DFT results

When Pt2Cu3Ni3 (Fmmm) is calculated with WC, the density of states within about 0.4 eV of the Fermi level is 1.402 states/eV per atom and the largest spin moment on one atom is 0.000 μB.

We ran HSE06 on Zr2CoNi (P21/m) (under biaxial strain of +1% in the (001) plane) and found that its density of states within about 0.2 eV of the Fermi level is 0.615 states/eV per atom, its energy relative to the unstrained cell is 1.582 meV/atom and its mean in-plane stress, positive in tension is 1.737 GPa.

When La2PdIrMg4 (Amm2) is calculated with r²SCAN, the volume is 23.3 Å³ per atom.

When columbite-type stannic oxide is calculated with HSE06, the computed band gap is 3.13 eV. Experimentally, SnO2 (Pbcn) has a band gap of 3.74 eV (film, optical transmission).

We ran PET-OMAD-S+D3(BJ) (machine-learned potential) on SiGeC2 (P-4m2) and found that its energy of mixing from SiC and GeC in the F-43m structure is 14.17 meV/atom.

When InHBrI (R3m) is calculated with r2SCAN+D3(BJ) (remark: doubtful: it relaxed to a cell whose proportions differ from the given one's by over 8%), the formation energy is -0.30 eV per atom.

When Sn3SeS5 (R3) is calculated with r2SCAN+D3(BJ), the lowest optical phonon at the zone centre (negative if imaginary) is 73.46 cm⁻¹.

When InAlPAs (Pmm2) (+1.5% uniaxial strain along [001], other dimensions held) is calculated with r²SCAN, the energy relative to the unstrained cell is 1.769 meV/atom and the uniaxial stress, positive in tension is 1.554 GPa.

When Fe2NiPb (F-43m) is calculated with r²SCAN, the density of states within about 0.2 eV of the Fermi level is 0.488 states/eV per atom, the mean Fermi velocity is 4.884 10⁵ m/s, the spin polarisation near the Fermi level is -28.82 % and the largest spin moment on one atom is 3.042 μB.

We ran HSE06 on SrPdRhGe2 (I-4m2) and found that its lowest optical phonon at the zone centre (negative if imaginary) is 109.9 cm⁻¹.

We ran MACE-MPA-0 (machine-learned potential) on Hf3C (Immm) (cell parameters taken from Ti3C) (remark: without LO-TO splitting) and found that its highest zone-center phonon is 700 cm⁻¹.

We ran r²SCAN on titanite-type CaGe2O5 (C2/c) (+1% biaxial strain in the (001) plane) (remark: without LO-TO splitting) and found that its highest zone-center phonon is 867 cm⁻¹.

When NiAg4 (I4/m) is calculated with RPA@r2SCAN, the formation energy is 0.13 eV per atom.

We ran PET-OMAD-S (machine-learned potential) on HfZr3Cu2 (P4mm) (remark: without LO-TO splitting) and found that its highest zone-center phonon is 196 cm⁻¹.

We ran PBEsol on Ba2NiZn (R3m) and found that its elastic constant C13 is 7.05 GPa, its elastic constant C33 is 22.80 GPa, its elastic constant C44 is 3.97 GPa, its Poisson's ratio (Hill average) is 0.327, its longitudinal speed of sound in a polycrystal is 2.360 km/s and its transverse speed of sound in a polycrystal is 1.196 km/s.

When CoPdNi2 (P4/mmm) is calculated with PBEsol (remark: without LO-TO splitting), the highest zone-center phonon is 268 cm⁻¹.

We ran r²SCAN on LaPdSi (I41md) (+2.25% [110] uniaxial strain) and found that its mean transverse strain is -0.723 %.

When HfAuZn2 (F-43m) is calculated with RPA@r2SCAN, the formation energy is -0.27 eV per atom.

We ran PBEsol on RbNa2SbO4 (I-42m) (under biaxial strain of +1% in the (001) plane) (remark: without LO-TO splitting) and found that its highest zone-center phonon is 703 cm⁻¹.

When Hf2TiAlC4 (Pmmm) is calculated with PBEsol (remark: without LO-TO splitting), the highest zone-center phonon is 710 cm⁻¹.

We ran MS0 on NiRhF6 (R-3) (+2.4% (0001) biaxial strain, out-of-plane dimension fixed) and found that its computed band gap is 0.67 eV.

We ran optB86b-vdW on OsAgO4 (I-4) (remark: doubtful: it includes the strain energy of another functional's geometry) and found that its formation energy is -0.66 eV per atom.

When Hg2ZnSeTe2 (Imm2) (at p = 6 GPa) is calculated with r²SCAN, the computed band gap is 0.18 eV.

We ran PBEsol on Al3PSb2 (P3m1) and found that its lowest optical phonon at the zone centre (negative if imaginary) is 33.13 cm⁻¹.